Crystal, Space group, Case, Theory, Remark, Result, lab value
ordered Hf₀.₂₅Ti₀.₇₅Si, No. 6, "+2% biaxial strain in the (001) plane, other dimensions held", optB86b-vdW, -, density of states within about 0.2 eV of the Fermi energy 0.316 states/eV per atom, -
MgO, Fm-3m, -1.6% uniaxial strain along [111], PBE0@PBE, -, calculated minimum direct energy gap 7.598 eV, unstrained MgO (Fm-3m): band gap 7.8 eV
ordered Ga₀.₅In₀.₅N, No. 123, on the lattice of GaScN2, LAK, doubtful, density of states within about 0.2 eV of the Fermi energy 0.025 states/eV per atom, -
ordered Mg₀.₅Zn₀.₅O, No. 156, +2.4% biaxial strain in the (0001) plane, HSE06@PBE, -, calculated minimum direct energy gap 3.418 eV, "Mg0.5Zn0.5O (alloy, P63mc): band gap 4.5 eV (film)"
half-Heusler TiPtGe, No. 216, -, PBEsol, -, calculated minimum direct energy gap 1.795 eV, -
alpha-SnSe, Pnma, -, LDA, -, V/N 25.2 Å³/atom, SnSe (Fm-3m): volume 27.27 Å³/atom (diffraction)
ScAgS₂, No. 160, -, mBJ, -, effective mass of electrons 0.85 m0, -
ordered Mg₀.₇₅Zn₀.₂₅O, No. 25, -, PBEsol, -, heat of formation -2.43 eV per atom, -